Simulation summary

| Formula | Space group | Case | experiment | Functional | Remark | m_e* [m0] |
|---|---|---|---|---|---|---|
| SnGe7S2Se6 | Pm | +1.6% biaxial strain in the (001) plane | - | rev-vdW-DF2 | doubtful | 0.27 |
| sodium tetrachloroindate | R-3m | at 1.5 GPa | - | DFT-PBEsol | - | 0.43 |
| HgZn5Se6 | Pm | - | - | DFT-PBEsol | - | 0.06 |
| ordered Sc0.25In0.75N | Cm | - | - | DFT-PBE | - | 0.12 |
| Mg2Zn2S3Se | P3m1 | - | - | DFT-PBEsol | - | 0.18 |
| lithium thioindate | P3m1 | - | - | DFT (LDA) | - | 0.16 |
| CdZn2Te3 | C2221 | - | - | revPBE+D3 | - | 0.09 |
| copper aluminum ditelluride | - | 2D form, +6% uniaxial strain in its plane, at right angles to a shortest lattice vector | - | optB88-vdW | - | 0.21 |
| Ba3Sn2 | P43212 | - | - | PBE+D3(BJ) | - | 0.74 |
| Si2GeN4 | P21/m | -1% uniaxial strain along [100] | - | DFT (LDA) | doubtful | 0.50 |
| ordered ZnS0.5Se0.5 | Cm | +1% biaxial strain in the (100) plane | - | DFT-PBEsol | - | 0.13 |
| ordered Zr0.5Ti0.5O2 | Cmmm | -2% biaxial strain in the (001) plane | - | DFT-PBE | doubtful | 0.99 |
| YScLa2O6 | P21/c | - | - | DFT-PBE | - | 1.53 |
| YSc2InN4 | P2/m | +1.2% biaxial strain in the (001) plane | - | DFT-PBEsol | - | 0.27 |
| YSc2In2N5 | Imm2 | -1% biaxial strain in the (001) plane | - | DFT-r2SCAN | - | 0.32 |
| α-Cs3Sb2Cl9 | P321 | -0.75% biaxial strain in the (11-20) plane | - | BLYP | - | 1.05 |
| BiSbSe2Te | R3m | - | - | optB88-vdW | doubtful: the gap is so narrow that the bands may be inverted | 0.23 |
| Hf2ZrTiO8 | P-42m | - | - | DFT-r2SCAN | doubtful | 2.01 |
| Sr3Ti2SnO9 | P4/mmm | - | - | TPSS | - | 0.64 |
| zinc-blende cadmium selenide | F-43m | +2% biaxial strain in the (001) plane | CdSe (F-43m): electron mass = 0.119 m_e (film, doped, 10.5 nm, 4.2 K, cyclotron resonance) | DFT-PBEsol | - | 0.04 |
| Ba2ZrSnO6 | P4/mmm | - | - | DFT-PBE | - | 0.38 |
| CsSbF6 | R-3 | - | - | DFT-r2SCAN | - | 0.80 |
| aluminum niobate | P-4m2 | - | - | SCAN | doubtful | 0.75 |
| potassium hexachloroniobate(V) | F-43m | - | - | PBE+D3(BJ) | doubtful | 1.55 |